Simulation summary

Q: What does PET-MAD-S 1.6 (machine-learned potential) give for MgZnO2 [P3m1]?
A: The volume is 11.8 A^3/atom.

Task: estimate the GGA-PBEsol result for hcp hafnium [P63/mmc] (at 4.5 GPa).
Answer: volume 20.8 A^3/atom
Experimentally, Hf (P63/mmc) at ambient pressure has a volume of 22.38 Å³/atom (diffraction).

Q: What does r²SCAN give for orthorhombic Ga6SbBi5 [Pmm2]?
A: The volume is 31.5 A^3/atom.

Q: What does GGA-PBE give for rhombohedral Ti3Hf2C5 [R-3m] (+1% biaxial strain in the (0001) plane)?
A: The volume is 11.3 A^3/atom.